Calculated properties

At the optB88-vdW level, AsPb (C2/m) (-1.5% uniaxial strain parallel to [001]) shows a D(E) averaged from about 0.4 eV below to about 0.4 eV above EF of 0.211 states/eV per atom.
According to hybrid DFT (HSE06), CuNb13O33 (C2/m) (+3% biaxial strain in the (100) plane) has a maximum first-shell Cu–neighbour separation r_max of 1.815 Å and a strain component in the direction normal to (100) of -2.346 %.
According to SevenNet-0 (machine-learned potential), O6PSbSc2 (R3m) has a shear modulus (VRH average) of 24.47 GPa, a polycrystalline Young's modulus (Hill) of 65.04 GPa, a Voigt-Reuss-Hill Poisson ratio ν_VRH of 0.329, a longitudinal sound velocity vl (polycrystalline) of 5.055 km s⁻¹, a shear sound speed (polycrystalline) of 2.551 km s⁻¹ and an elastic-constant Debye temperature TD of 345.6 K.
According to hybrid DFT (HSE06), BMg2N3Zn (P63/mmc) (-2.25% equibiaxial strain in (0001)) has a cell parameter a of 3.376 Å, a c of 16.62 Å, a crystallographic density Dx of 3.378 g/cm3, an average nearest-neighbor distance ⟨dNN⟩ of 1.721 Å, a minimum distance from Mg to its nearest neighbors of 2.076 Å and a maximum first-shell Mg–neighbour separation r_max of 2.109 Å.
At the MACE-MPA-0 (machine-learned potential) level, Pd5AuIn4 (P4/mmm) (+1% biaxial strain in the (100) plane) shows a strain energy of 0.269 meV atom⁻¹ and a direction-averaged in-plane stress σip (positive for tension) of 0.251 GPa.
According to hybrid DFT (HSE06), Co4Mn2Pt3 (C2/m) (-1.2% equibiaxial strain in (001)) has a D(E) averaged from about 0.2 eV below to about 0.2 eV above EF of 0.303 states/eV per atom, a degree of spin polarisation around EF of -30.11 % and a largest single-site spin moment (m_max) of 3.937 μB.
According to MACE-MPA-0 (machine-learned potential), AgAsNa2S3Se (Cm) has a lowest ω_opt(Γ) (< 0 if imaginary) of 44.97 cm^-1.
At the DFT (PBEsol) level, AlHg2LiSe4 (I-4) (remark: doubtful) shows a static dielectric constant ε0 of 14.3.
According to HSE06+D3, Bi3SbSeTe5 (R3m) (+2% equibiaxial strain in (0001)) has a strain component in the direction normal to (0001) of -2.241 %.
Experimentally, Co2B (I4/mcm) has an ordered moment of 0.8 μB (tetragonal CuAl2-type, for Co). At the DFT (r2SCAN) level, dicobalt boride (I4/mcm) shows a D(E) averaged from about 0.2 eV below to about 0.2 eV above EF of 0.477 states/eV per atom, a degree of spin polarisation around EF of -51.34 % and a largest single-site spin moment (m_max) of 1.437 μB.
Measurements on Al4C3 (R-3m) find a = 3.339, c = 24.996 Å (D71) and a density of 2.99 g/cm³ (hexagonal). According to hybrid DFT (HSE06), rhombohedral aluminum carbide has a cell parameter a of 3.331 Å, a c of 24.94 Å, a crystallographic density Dx of 2.993 g/cm3, an average nearest-neighbor distance ⟨dNN⟩ of 1.960 Å, a minimum distance from Al to its nearest neighbors of 1.913 Å and a maximum first-shell Al–neighbour separation r_max of 2.165 Å.
At the hybrid DFT (HSE06) level, CdCu2GeSe3Te (Cm) shows a calculated minimum direct band gap of 0.775 eV.
At the PET-OMat-S (machine-learned potential) level, KMnOSe (P4/nmm) (remark: not the ground state; without LO-TO splitting) shows a highest Γ-point phonon frequency of 373 cm^-1.
At the MACE-MPA-0 (machine-learned potential) level, Co5NiTe8 (F-43m) (remark: without LO-TO splitting) shows a highest Γ-point phonon frequency of 238 cm^-1.
At the DFT (PBEsol) level, Cu4Hg5Mn (P4/mmm) shows a cell volume per atom of 16.1 Å³/atom.
At the DFT (PBEsol) level, Al3S2 (R-3m) shows a D(E) averaged from about 0.2 eV below to about 0.2 eV above EF of 0.381 states/eV per atom.
Experiment gives MnGe (cubic B20 (FeSi type), P213) a saturation moment per atom of 1 μB (ceramic, high-field magnetisation). According to PBEsol+SOC, B20-type manganese monogermanide (ferromagnetic alignment) has a total magnetic moment per atom of 0.94 μB/atom.
At the PET-OMat-S (machine-learned potential) level, AgCuGaInSe4 (I-4) (+3% equibiaxial strain in (100)) shows a cell volume per atom of 26.1 Å³/atom.
At the DFT (PBEsol) level, Al5Co2NiPt2 (Amm2) (-1.2% uniaxial strain parallel to [010]) shows a total magnetic moment per atom of 0.08 μB/atom.
According to DFT (r2SCAN), BST50 (P4mm) (+1.6% equibiaxial strain in (001)) has a cell volume per atom of 12.6 Å³/atom.
According to r²SCAN+D3(BJ), NbPt3S8 (P-3m1) has a D(E) averaged from about 0.4 eV below to about 0.4 eV above EF of 0.177 states/eV per atom.
At the DFT (r2SCAN) level, ordered Ba0.5Ca0.5Pb2 (Pnma) (+1.5% equibiaxial strain in (010)) shows a D(E) averaged from about 0.4 eV below to about 0.4 eV above EF of 0.474 states/eV per atom, a strain energy of 3.027 meV atom⁻¹ and a direction-averaged in-plane stress σip (positive for tension) of 0.853 GPa.
At the SevenNet-l3i5 (machine-learned potential) level, N5Ti2V3 (P-6m2) shows a cell volume per atom of 9.2 Å³/atom.
At the TASK level, MoO8V2 (Cmm2) (under uniaxial strain of +1.5% in the [100] direction, other dimensions fixed) shows a calculated minimum direct band gap of 1.872 eV.
At the LDA (VWN) level, Ag3Cd (Cmcm) shows a calculated electronic band gap of 0.00 eV.
At the DFT (r2SCAN) level, Ag2RbSe2Tl (C2/m) shows an average electron effective mass of 0.15 m_0.
At the DFT (r2SCAN) level, As2BaCaMnO2Zn2 (I4mm) shows a cell volume per atom of 18.0 Å³/atom.
According to DFT (PBEsol), Al2GaInSb4 (P222) has a D(E) averaged from about 0.2 eV below to about 0.2 eV above EF of 0.383 states/eV per atom.
At the DFT (r2SCAN) level, Ti4CoNiAl5 (Pm) (-2% biaxial strain in the (010) plane) shows a cell parameter a of 6.663 Å, a b of 3.019 Å, a c of 8.193 Å, a crystallographic density Dx of 4.487 g/cm3, an average nearest-neighbor distance ⟨dNN⟩ of 2.473 Å and a minimum distance from Ni to its nearest neighbors of 2.413 Å.
At the DFT (PBEsol) level, Nb7Sn (I4/mmm) (remark: without LO-TO splitting) shows a highest Γ-point phonon frequency of 226 cm^-1.
At the PET-OMat-S (machine-learned potential) level, P2Pt8Sb (C2/m) shows a cell volume per atom of 16.4 Å³/atom.
At the DFT (PBEsol) level, Ag6Cu2In (Immm) shows a D(E) averaged from about 0.2 eV below to about 0.2 eV above EF of 0.304 states/eV per atom, a shear modulus (VRH average) of 29.82 GPa, a polycrystalline Young's modulus (Hill) of 82.56 GPa, a Voigt-Reuss-Hill Poisson ratio ν_VRH of 0.384, a longitudinal sound velocity vl (polycrystalline) of 3.937 km s⁻¹ and a shear sound speed (polycrystalline) of 1.707 km s⁻¹.